Calculated properties

tetragonal TiWGeSi$_3$ [P4mm] was studied in BEEF-vdW, where its formation enthalpy equals -0.25 eV/atom. Within r2SCAN, orthorhombic NbWPt$_2$ [Pmmm] is found to have a ρ(300 K) of 21.7 uOhm cm. orthorhombic Au$_2$Pt [Immm] (lattice parameters set to Rh$_2$Pt values) was studied in PBEsol, where its lowest q = 0 optical phonon frequency ν$_{opt}$ (minus sign if imaginary) equals 124.5 1/cm, its electron-phonon coupling constant λ equals 0.082 and its electronic mean free path at T = 300 K equals 64.19 nm. Ag4SiGeSe5S [Cm] was studied in vdW-DF3-opt1 (remark: doubtful: it includes the strain energy of another functional's geometry), where its formation enthalpy equals -0.16 eV/atom. rhombohedral ScLiS$_2$ [R$\bar{3}$m] was studied in optB86b-vdW, where its V/N equals 22.5 Å^3/atom. monoclinic molybdenum diphosphide (MoP$_2$) [C2/m] ((001) plane strained biaxially by -3%) was studied in TASK, where its theoretical energy band gap equals 0.00 eV. Measurements on unstrained MoP2 (orthorhombic Cmc21) find a band gap of 0 eV (metallic, no gap). Within SevenNet-l3i5+D3(BJ) (machine-learned potential), monoclinic Ba$_2$CaB$_2$Se$_6$ [C2/m] is found to have a formation enthalpy of -1.19 eV/atom. AgCd2AlTe4 [I-42m] (at 1.5 GPa) was studied in r2SCAN (remark: without LO-TO splitting), where its top zone-centre optical mode equals 311 1/cm. trigonal Sr$_3$Ti$_2$SnO$_9$ [P$\bar{3}$m1] was studied in HISS, where its theoretical min. direct gap equals 5.084 eV. tetragonal ZnCd$_2$HgS$_4$ [P$\bar{4}$2m] was studied in rev-vdW-DF2, where its formation enthalpy equals -0.65 eV/atom. tetragonal MgScV$_2$N [P4/mmm] was studied in PET-MAD-S 1.6 (machine-learned potential), where its Hill shear modulus equals 66.47 GPa, its isotropic Young's modulus in the Voigt–Reuss–Hill (VRH) scheme equals 173.2 GPa, its second-order elastic constant C$_{11}$ equals 246.5 GPa, its second-order elastic constant C$_{12}$ equals 149.8 GPa, its second-order elastic constant C$_{13}$ equals 51.38 GPa and its second-order elastic constant C$_{33}$ equals 321.1 GPa. trigonal SrCa$_2$S$_3$ [P$\bar{3}$m1] was studied in r2SCAN (remark: without LO-TO splitting), where its top zone-centre optical mode equals 312 1/cm. rhombohedral CdHg$_3$S$_3$Te [R3m] was studied in PBEsol, where its theoretical energy band gap equals 0.00 eV. tetragonal Sc$_2$AlN$_3$ [I4/mmm] (at 4.5 GPa) was studied in PBEsol, where its V/N equals 10.1 Å^3/atom. La2PtAg [P4/mmm] (on the lattice of Y2PtAg) was studied in PBEsol+SOC, where its theoretical energy band gap equals 0.00 eV. trigonal PbAg$_2$S$_2$ [P$\bar{3}$m1] was studied in PBEsol (remark: without LO-TO splitting), where its top zone-centre optical mode equals 248 1/cm. Within LDA, half-Heusler YPdSb [F$\bar{4}$3m] ((001) plane strained biaxially by -1.2%) is found to have a V/N of 22.3 Å^3/atom. Within r2SCAN, palmierite-type Ba$_3$P$_2$O$_8$ (remark: without LO-TO splitting) is found to have a top zone-centre optical mode of 1045 1/cm. In experiments on it, the highest zone-centre phonon is 1043 cm⁻¹ (powder, Raman). Within PBEsol, orthorhombic La$_3$In$_2$ [Immm] (biaxially strained by -3.6% in the (010) plane, cell otherwise fixed) (remark: without LO-TO splitting) is found to have a top zone-centre optical mode of 174 1/cm. Within PBEsol, InGa2Zn [Pmmm] is found to have a formation enthalpy of 0.05 eV/atom. Within rVV10, monoclinic HfPt$_3$S$_3$Se$_5$ [Pm] is found to have a V/N of 22.3 Å^3/atom. Within PBEsol, monoclinic Zn$_2$HgSbI$_3$ [Pm] is found to have a Hill shear modulus of 6.67 GPa, an isotropic Young's modulus in the Voigt–Reuss–Hill (VRH) scheme of 17.54 GPa, a ν$_H$ of 0.315, a v$_L$ (polycrystal) of 2.139 km/s and a polycrystalline transverse sound velocity of 1.113 km/s. InAl2SbAs2 [P3m1] was studied in LDA (remark: without LO-TO splitting), where its top zone-centre optical mode equals 368 1/cm. monoclinic YAgSn$_2$S$_4$ [P2/m] (under uniaxial strain of +2% in the [001] direction, other dimensions fixed) was studied in r2SCAN, where its lowest q = 0 optical phonon frequency ν$_{opt}$ (minus sign if imaginary) equals -64.00 1/cm.